crystal & space group & system & functional & result & experiment \\
\hline
SrGe$_{2}$P$_{2}$ & P4$_{2}$mc & temperature: 300 & Boltzmann equation in r2SCAN & isotropic average of the lattice thermal conductivity at 300 K at the r2SCAN level 1.52 W/(m K); smallest eigenvalue of the κ$_{L}$ tensor at 300 K (r2SCAN-BTE) 1.48 W/(m K); highest-to-lowest directional ratio of lattice thermal conductivity κ$_{l}$ at 300 K obtained by solving the BTE with r2SCAN force constants 1.04; mean phonon Γ/ω at 300 K (r2SCAN BTE) 2.7 %; proportion of κ$_{L}$ due to wave-like phonon tunnelling at 300 K (Boltzmann equation, r2SCAN) 16 % & - \\
monoclinic yttrium(III) oxide & C2/m & temperature: 300 & Boltzmann equation in r2SCAN & isotropic average of the lattice thermal conductivity at 300 K at the r2SCAN level 4.5 W/(m K); smallest eigenvalue of the κ$_{L}$ tensor at 300 K (r2SCAN-BTE) 3.96 W/(m K); highest-to-lowest directional ratio of lattice thermal conductivity κ$_{l}$ at 300 K obtained by solving the BTE with r2SCAN force constants 1.32; mean phonon Γ/ω at 300 K (r2SCAN BTE) 3.7 %; proportion of κ$_{L}$ due to wave-like phonon tunnelling at 300 K (Boltzmann equation, r2SCAN) 13 % & Y2O3 (Ia-3): thermal conductivity = 14 W/(m K) (293 K) \\
chalcopyrite zinc silicon arsenide & I$\bar{4}$2d & temperature: 300 & Boltzmann equation in r2SCAN & isotropic average of the lattice thermal conductivity at 300 K at the r2SCAN level 22.1 W/(m K); smallest eigenvalue of the κ$_{L}$ tensor at 300 K (r2SCAN-BTE) 20.88 W/(m K); highest-to-lowest directional ratio of lattice thermal conductivity κ$_{l}$ at 300 K obtained by solving the BTE with r2SCAN force constants 1.09; mean phonon Γ/ω at 300 K (r2SCAN BTE) 0.5 %; proportion of κ$_{L}$ due to wave-like phonon tunnelling at 300 K (Boltzmann equation, r2SCAN) 1 % & thermal conductivity = 14 W/(m K) (300 K) \\
Hg$_{2}$GeS$_{4}$ & P$\bar{4}$2m & temperature: 300 & Boltzmann equation in r2SCAN & isotropic average of the lattice thermal conductivity at 300 K at the r2SCAN level 0.84 W/(m K) & - \\
zinc rhodium oxide spinel & - & temperature: 300 & Boltzmann equation in r2SCAN & isotropic average of the lattice thermal conductivity at 300 K at the r2SCAN level 52.6 W/(m K); smallest eigenvalue of the κ$_{L}$ tensor at 300 K (r2SCAN-BTE) 52.62 W/(m K); highest-to-lowest directional ratio of lattice thermal conductivity κ$_{l}$ at 300 K obtained by solving the BTE with r2SCAN force constants 1.00; mean phonon Γ/ω at 300 K (r2SCAN BTE) 0.3 %; proportion of κ$_{L}$ due to wave-like phonon tunnelling at 300 K (Boltzmann equation, r2SCAN) 1 % & - \\
NaSnP & P6$_{3}$mc & - & Boltzmann equation in r2SCAN & isotropic average of the lattice thermal conductivity at 300 K at the r2SCAN level 3.77 W/(m K) & - \\
Cs$_{2}$PtP$_{2}$ & Cmcm & temperature: 300 & Boltzmann equation in r2SCAN & isotropic average of the lattice thermal conductivity at 300 K at the r2SCAN level 0.60 W/(m K) & - \\
ZnF2 & Pbcn & temperature: 300 & Boltzmann equation in r2SCAN & isotropic average of the lattice thermal conductivity at 300 K at the r2SCAN level 5.22 W/(m K) & - \\
KYS$_{2}$ & R$\bar{3}$m & temperature: 300 & Boltzmann equation in r2SCAN & isotropic average of the lattice thermal conductivity at 300 K at the r2SCAN level 5.1 W/(m K); smallest eigenvalue of the κ$_{L}$ tensor at 300 K (r2SCAN-BTE) 3.03 W/(m K); highest-to-lowest directional ratio of lattice thermal conductivity κ$_{l}$ at 300 K obtained by solving the BTE with r2SCAN force constants 2.01; mean phonon Γ/ω at 300 K (r2SCAN BTE) 1.3 %; proportion of κ$_{L}$ due to wave-like phonon tunnelling at 300 K (Boltzmann equation, r2SCAN) 2 % & - \\
cubic boron arsenide & - & temperature: 300 & Boltzmann equation in r2SCAN & isotropic average of the lattice thermal conductivity at 300 K at the r2SCAN level 1409.0 W/(m K); smallest eigenvalue of the κ$_{L}$ tensor at 300 K (r2SCAN-BTE) 1409.03 W/(m K); highest-to-lowest directional ratio of lattice thermal conductivity κ$_{l}$ at 300 K obtained by solving the BTE with r2SCAN force constants 1.00; mean phonon Γ/ω at 300 K (r2SCAN BTE) 0.0 %; proportion of κ$_{L}$ due to wave-like phonon tunnelling at 300 K (Boltzmann equation, r2SCAN) 0.0 % & thermal conductivity = 1200 W/(m K) (300 K) \\
La$_{2}$O(CN$_{2}$)$_{2}$ & C2/c & temperature: 300 & Boltzmann equation in r2SCAN & isotropic average of the lattice thermal conductivity at 300 K at the r2SCAN level 3.33 W/(m K); smallest eigenvalue of the κ$_{L}$ tensor at 300 K (r2SCAN-BTE) 3.07 W/(m K); highest-to-lowest directional ratio of lattice thermal conductivity κ$_{l}$ at 300 K obtained by solving the BTE with r2SCAN force constants 1.18; mean phonon Γ/ω at 300 K (r2SCAN BTE) 2.6 %; proportion of κ$_{L}$ due to wave-like phonon tunnelling at 300 K (Boltzmann equation, r2SCAN) 9 % & - \\
Na3LaOBr4 & P4/nmm & temperature: 300 & Boltzmann equation in r2SCAN & isotropic average of the lattice thermal conductivity at 300 K at the r2SCAN level 1.94 W/(m K); smallest eigenvalue of the κ$_{L}$ tensor at 300 K (r2SCAN-BTE) 0.72 W/(m K); highest-to-lowest directional ratio of lattice thermal conductivity κ$_{l}$ at 300 K obtained by solving the BTE with r2SCAN force constants 3.56; mean phonon Γ/ω at 300 K (r2SCAN BTE) 4.9 %; proportion of κ$_{L}$ due to wave-like phonon tunnelling at 300 K (Boltzmann equation, r2SCAN) 9 % & - \\
NaBaBr$_{3}$ & Cmcm & - & Boltzmann equation in r2SCAN & isotropic average of the lattice thermal conductivity at 300 K at the r2SCAN level 0.66 W/(m K) & - \\
ThNiGe & F$\bar{4}$3m & temperature: 300 & Boltzmann equation in r2SCAN & isotropic average of the lattice thermal conductivity at 300 K at the r2SCAN level 2.66 W/(m K) & - \\
Rb2MgSiO4 & Cmc21 & temperature: 300 & Boltzmann equation in r2SCAN & isotropic average of the lattice thermal conductivity at 300 K at the r2SCAN level 1.39 W/(m K); smallest eigenvalue of the κ$_{L}$ tensor at 300 K (r2SCAN-BTE) 0.77 W/(m K); highest-to-lowest directional ratio of lattice thermal conductivity κ$_{l}$ at 300 K obtained by solving the BTE with r2SCAN force constants 2.49; mean phonon Γ/ω at 300 K (r2SCAN BTE) 3.9 %; proportion of κ$_{L}$ due to wave-like phonon tunnelling at 300 K (Boltzmann equation, r2SCAN) 18 % & - \\
Dy$_{2}$OS$_{2}$ & Pnma & temperature: 300 & Boltzmann equation in r2SCAN & isotropic average of the lattice thermal conductivity at 300 K at the r2SCAN level 4.36 W/(m K); smallest eigenvalue of the κ$_{L}$ tensor at 300 K (r2SCAN-BTE) 2.30 W/(m K); highest-to-lowest directional ratio of lattice thermal conductivity κ$_{l}$ at 300 K obtained by solving the BTE with r2SCAN force constants 3.03; average frequency-normalised phonon broadening at 300 K at the r2SCAN level 1.5 %; proportion of κ$_{L}$ due to wave-like phonon tunnelling at 300 K (Boltzmann equation, r2SCAN) 3 % & - \\
fergusonite-type neodymium tantalate & - & temperature: 300 & Boltzmann equation in r2SCAN & isotropic average of the lattice thermal conductivity at 300 K at the r2SCAN level 4.27 W/(m K); smallest eigenvalue of the κ$_{L}$ tensor at 300 K (r2SCAN-BTE) 3.50 W/(m K); highest-to-lowest directional ratio of lattice thermal conductivity κ$_{l}$ at 300 K obtained by solving the BTE with r2SCAN force constants 1.42; average frequency-normalised phonon broadening at 300 K at the r2SCAN level 2.7 %; proportion of κ$_{L}$ due to wave-like phonon tunnelling at 300 K (Boltzmann equation, r2SCAN) 9 % & - \\
CuZn2GaS4 & P-42m & temperature: 300 & Boltzmann equation in r2SCAN & isotropic average of the lattice thermal conductivity at 300 K at the r2SCAN level 16.0 W/(m K); smallest eigenvalue of the κ$_{L}$ tensor at 300 K (r2SCAN-BTE) 15.82 W/(m K); highest-to-lowest directional ratio of lattice thermal conductivity κ$_{l}$ at 300 K obtained by solving the BTE with r2SCAN force constants 1.04; mean phonon Γ/ω at 300 K (r2SCAN BTE) 1.9 %; proportion of κ$_{L}$ due to wave-like phonon tunnelling at 300 K (Boltzmann equation, r2SCAN) 1 % & - \\
K4MgZnO4 & Pban & temperature: 300 & Boltzmann equation in r2SCAN & isotropic average of the lattice thermal conductivity at 300 K at the r2SCAN level 1.64 W/(m K); smallest eigenvalue of the κ$_{L}$ tensor at 300 K (r2SCAN-BTE) 1.06 W/(m K); highest-to-lowest directional ratio of lattice thermal conductivity κ$_{l}$ at 300 K obtained by solving the BTE with r2SCAN force constants 2.25; mean phonon Γ/ω at 300 K (r2SCAN BTE) 5.1 %; proportion of κ$_{L}$ due to wave-like phonon tunnelling at 300 K (Boltzmann equation, r2SCAN) 27 % & - \\
Li3VO4 & P63mc & temperature: 300 & Boltzmann equation in r2SCAN & isotropic average of the lattice thermal conductivity at 300 K at the r2SCAN level 15.9 W/(m K) & - \\
rhodium sesquioxide & R$\bar{3}$c & temperature: 300 & Boltzmann equation in r2SCAN & isotropic average of the lattice thermal conductivity at 300 K at the r2SCAN level 66.2 W/(m K); smallest eigenvalue of the κ$_{L}$ tensor at 300 K (r2SCAN-BTE) 65.71 W/(m K); highest-to-lowest directional ratio of lattice thermal conductivity κ$_{l}$ at 300 K obtained by solving the BTE with r2SCAN force constants 1.02; mean phonon Γ/ω at 300 K (r2SCAN BTE) 0.4 %; proportion of κ$_{L}$ due to wave-like phonon tunnelling at 300 K (Boltzmann equation, r2SCAN) 0.0 % & - \\
tetragonal double perovskite barium yttrium tantalate & - & temperature: 300 & Boltzmann equation in r2SCAN & isotropic average of the lattice thermal conductivity at 300 K at the r2SCAN level 1.73 W/(m K); smallest eigenvalue of the κ$_{L}$ tensor at 300 K (r2SCAN-BTE) 1.66 W/(m K); highest-to-lowest directional ratio of lattice thermal conductivity κ$_{l}$ at 300 K obtained by solving the BTE with r2SCAN force constants 1.12; mean phonon Γ/ω at 300 K (r2SCAN BTE) 7.0 %; proportion of κ$_{L}$ due to wave-like phonon tunnelling at 300 K (Boltzmann equation, r2SCAN) 27 % & - \\
delafossite CuRhO$_{2}$ & R$\bar{3}$m & temperature: 300 & Boltzmann equation in r2SCAN & isotropic average of the lattice thermal conductivity at 300 K at the r2SCAN level 79.0 W/(m K) & - \\
RaZrO$_{3}$ & Pm$\bar{3}$m & temperature: 300 & Boltzmann equation in r2SCAN & isotropic average of the lattice thermal conductivity at 300 K at the r2SCAN level 9.01 W/(m K) & - \\
IrPS & Pca21 & temperature: 300 & Boltzmann equation in r2SCAN & isotropic average of the lattice thermal conductivity at 300 K at the r2SCAN level 51.5 W/(m K) & - \\
monoclinic ScOF & P21/c & - & Boltzmann equation in r2SCAN & isotropic average of the lattice thermal conductivity at 300 K at the r2SCAN level 8 W/(m K) & - \\
ZnNiF$_{6}$ & R$\bar{3}$ & - & Boltzmann equation in r2SCAN+U & isotropic average of the lattice thermal conductivity at 300 K at the r2SCAN level 6.47 W/(m K) & - \\
Ce2ON2 & P-3m1 & temperature: 300 & Boltzmann equation in r2SCAN & isotropic average of the lattice thermal conductivity at 300 K at the r2SCAN level 4.62 W/(m K); smallest eigenvalue of the κ$_{L}$ tensor at 300 K (r2SCAN-BTE) 4.54 W/(m K); highest-to-lowest directional ratio of lattice thermal conductivity κ$_{l}$ at 300 K obtained by solving the BTE with r2SCAN force constants 1.03; average frequency-normalised phonon broadening at 300 K at the r2SCAN level 3.7 %; proportion of κ$_{L}$ due to wave-like phonon tunnelling at 300 K (Boltzmann equation, r2SCAN) 8 % & - \\
wolframite-type scandium tantalate & - & temperature: 300 & Boltzmann equation in r2SCAN & isotropic average of the lattice thermal conductivity at 300 K at the r2SCAN level 9.53 W/(m K); smallest eigenvalue of the κ$_{L}$ tensor at 300 K (r2SCAN-BTE) 7.02 W/(m K); highest-to-lowest directional ratio of lattice thermal conductivity κ$_{l}$ at 300 K obtained by solving the BTE with r2SCAN force constants 1.71; mean phonon Γ/ω at 300 K (r2SCAN BTE) 1.6 %; proportion of κ$_{L}$ due to wave-like phonon tunnelling at 300 K (Boltzmann equation, r2SCAN) 4 % & - \\
PbB$_{2}$O$_{3}$F$_{2}$ & P31m & - & Boltzmann equation in r2SCAN & isotropic average of the lattice thermal conductivity at 300 K at the r2SCAN level 9.22 W/(m K) & - \\
LiLaO$_{2}$ & P2$_{1}$/c & - & Boltzmann equation in r2SCAN & isotropic average of the lattice thermal conductivity at 300 K at the r2SCAN level 2.62 W/(m K) & - \\
NaAlH4 & I41/a & temperature: 300 & Boltzmann equation in r2SCAN & isotropic average of the lattice thermal conductivity at 300 K at the r2SCAN level 2.9 W/(m K); smallest eigenvalue of the κ$_{L}$ tensor at 300 K (r2SCAN-BTE) 2.44 W/(m K); highest-to-lowest directional ratio of lattice thermal conductivity κ$_{l}$ at 300 K obtained by solving the BTE with r2SCAN force constants 1.25; mean phonon Γ/ω at 300 K (r2SCAN BTE) 2.9 %; proportion of κ$_{L}$ due to wave-like phonon tunnelling at 300 K (Boltzmann equation, r2SCAN) 12 % & - \\